DFT (PBE) gives Al2As4Ga2InP in No. 8 an average electron effective mass of 0.06 m0.

DFT (PBEsol) predicts that SrPbHfTiO6 in Pmmm has an average electron effective mass of 0.71 m0.

HSE06 hybrid DFT gives the (110) surface of zinc-blende HgSe in F-43m (11.1 Å film) an ionisation energy of 5.8 eV. In the lab, HgSe (F-43m) shows an ionisation energy of 5.8 eV (photoelectric threshold).

DFT (PBE) gives the (10-10) face of CW in No. 194 (7.6 Å thick) a density of electronic states g(E) within roughly 0.2 eV on either side of the Fermi level of 0.332 states/eV per atom.

r2SCAN meta-GGA gives the (001) face of Mg2O3Zn in No. 139 (19.0 Å thick) a CBM depth below vacuum of 1.8 eV.

HSE06@PBE predicts that the (010) face of cotunnite-type CaH2 in No. 62 (3.6 Å thick) has a theoretical min. direct gap of 5.040 eV.

PBE+D3 gives GeO8Si3 in No. 5 (remark: doubtful: it includes the strain energy of another functional's geometry) an energy of mixing ΔE_mix (reference states: SiO2 and GeO2, both in space group P41212) of 3.989 meV atom⁻¹.

HSE06@PBE gives a 2D form of Ga2SSe a theoretical bandgap of 2.9 eV.

HSE06 hybrid DFT gives Hf2PS15Sn6 in No. 8 (short dopant–dopant distance) a theoretical maximum gap around the Fermi energy of 1.067 eV and a theoretical electronic gap between occupied and empty levels of 1.067 eV.

r2SCAN meta-GGA predicts that a titanium-on-tungsten substitution (next to 2 Ge and 8 Si) in Ge2MoSi4W2 in No. 42 (substituted fraction x = 1/6) has an energy of substitution of -0.5 eV.

r²SCAN+D4 predicts that Al2AsGa2Sb3 in No. 160 (remark: doubtful: it includes the strain energy of another functional's geometry) has a ΔHf of -0.2 eV per atom.

HSEsol gives a 2D form of CdI2-type Se2Sn (4L) a theoretical bandgap of 1.2 eV. As measured, bulk Se2Sn (P-3m1) has a band gap of 1.23 eV (piezoreflectance and absorption).